- Cu3 Mg4 Rh1 in No. 123: DFT-r2SCAN density of electronic states g(E) within roughly 0.4 eV on either side of the Fermi level 0.379 states/eV per atom
- (100) La1 Rh9 Sc2 surface in No. 12, 12.6 Å film: vdW-DF3-opt2 (remark: doubtful: it includes the strain energy of another functional's geometry) E_surf 2.09 J/m^2
- (100) La1 Se1 Sn1 surface in No. 139, 8.4 Å film: DFT-r2SCAN vacuum work function 4.42 eV
- Zr4N4AtI3 in Fmm2: HSE06+D3 theoretical electronic band gap 1.99 eV
- Br5 Cs2 S1 Ta1 in No. 107, Cl_Br center (site 2 of 2), 1 in 20: vdW-DF2 (remark: doubtful: it includes the strain energy of another functional's geometry) substitution energy E_sub -0.46 eV
- LuAuSi in P-6m2, Ge substituting for Si, 1 in 8: r²SCAN+SOC density of electronic states g(E) within roughly 0.4 eV on either side of the Fermi level 0.248 states/eV per atom
- Gd1 Lu1 O3 in No. 62: HISS net magnetic moment μ 1.40 μ_B/atom
- (100) P3 Pd4 Sr2 surface in No. 119, 8.4 Å film: PET-OMat-S (machine-learned potential) E_surf 0.95 J/m^2
- Ag1 Al3 As2 Se2 in No. 115, P_Se center, 1 in 8: DFT-PBEsol theoretical widest band gap in the vicinity of the Fermi level 0.704 eV, theoretical energy gap between occupied and unoccupied states 0.000 eV
- Ba6 Ca2 Cl1 O17 Ru4 in No. 12: vdW-DF-cx density of electronic states g(E) within roughly 0.4 eV on either side of the Fermi level 0.595 states/eV per atom
- Br1 Cl1 O4 U2, two-dimensional (2D) nanosheet: optB86b-vdW+U+SOC ionization potential 7.57 eV
- Ir3 Ru1 Si2 in No. 26, Pt_Ir center (next to 6 Ir, 2 Ru and 5 Si), 1 in 12: r²SCAN+rVV10 (remark: doubtful: it includes the strain energy of another functional's geometry) substitution energy E_sub -0.05 eV
- In3Ga2Al3N8 in Cmm2: DFT-HSE06 theoretical widest band gap in the vicinity of the Fermi level 2.262 eV, theoretical energy gap between occupied and unoccupied states 2.262 eV
- (11-20) Co1 Pd1 Si4 surface in No. 166, 5.8 Å film: DFT-PBEsol (remark: doubtful: the cell's symmetry or starting geometry may have kept it from a lower structure) E_surf 1.58 J/m^2
- Mo1 Rh1 Ta1 Ti1 in No. 216, Fe_Mo center, 1 in 8: DFT-HSE06 density of electronic states g(E) within roughly 0.4 eV on either side of the Fermi level 0.339 states/eV per atom, spin polarization near the Fermi level 4.50 %
- (110) disilicon carbide surface in No. 141, 6.9 Å film: DFT-r2SCAN vacuum work function 5.07 eV
- MgTi5Ni6 in C2/m, Ag substituting for Ti (site 2 of 3), 1 in 10: DFT-r2SCAN substitution energy E_sub 0.46 eV
- Ag1 F4 Sc1 in No. 14: DFT-PBEsol formation energy -2.90 eV atom⁻¹
- Ni1 Ru1 Sc2 in No. 225: DFT-r2SCAN unit-cell parameter a 6.337 Å
- Fe2 P2 U1 in No. 139: DFT-r2SCAN (remark: doubtful: the cells may be in different spin or electronic states, so their differences needn't come from the stated change) density of electronic states g(E) within roughly 0.4 eV on either side of the Fermi level 0.668 states/eV per atom
- Al2 Se2 Te1 in No. 109, As_Se center, 1 in 16: TM theoretical widest band gap in the vicinity of the Fermi level 1.860 eV, theoretical energy gap between occupied and unoccupied states 0.435 eV
- As1 Ga2 In2 P3 in No. 6, neutral Ga_P center (site 3 of 6), 32-atom cell: TM (remark: doubtful) total spin moment m_s of the cell 0.145 Bohr magnetons, largest local magnetic moment (spin contribution) 0.021 Bohr magnetons
- Hg1 S7 Te1 Zn7 in No. 6, Cl_S center (site 4 of 7), 7.14% Cl: DFT-r2SCAN unit-cell parameter a 6.896 Å, cell parameter along the b axis 3.929 Å, c 12.93 Å, average distance from the dopant site to its 4 nearest neighbors 2.632 Å, volume change per atom 2.461 %
- PbPdO2 in Imma: DFT-r2SCAN unit-cell parameter a 5.464 Å, cell parameter along the b axis 9.455 Å, c 4.714 Å [measured: a = 5.46 Å (powder XRD, on the paper's own axes)]
- Ca1 Nb6 Sn6 in No. 191, Al_Sn center (site 2 of 3), 1 in 18: DFT-PBEsol density of electronic states g(E) within roughly 0.4 eV on either side of the Fermi level 0.557 states/eV per atom
- Bi1 Cu1 Mn1 Se3 in No. 11: DFT-HSE06 (remark: not the ground state) net magnetic moment μ 0.83 μ_B/atom
- ScSbSe in P4/nmm, (110) surface, 13.4 Å film: HISS theoretical electronic band gap 0.00 eV
- (100) Cu1 O1 P1 U1 surface in No. 129, 3.7 Å film: DFT-r2SCAN vacuum work function 3.86 eV
- Hf1 Nb1 S1 Se1 Te2 in No. 1: vdW-DF3-opt1 (remark: doubtful: it includes the strain energy of another functional's geometry) ΔE_mix vs. Cm HfNbSe2Te2 and Cm HfNbS2Te2 1.627 meV atom⁻¹
- Sc4 Zr5 in No. 139: r²SCAN+SOC density of electronic states g(E) within roughly 0.4 eV on either side of the Fermi level 1.334 states/eV per atom
- (100) Au5 Mg1 Sr1 surface in No. 119, 7.1 Å film: DFT-HSE06 (remark: doubtful) vacuum work function 4.32 eV
- Co1 La1 Ni1 P2, (100)-oriented film, about 8 Å thick: BLYP vacuum work function 3.15 eV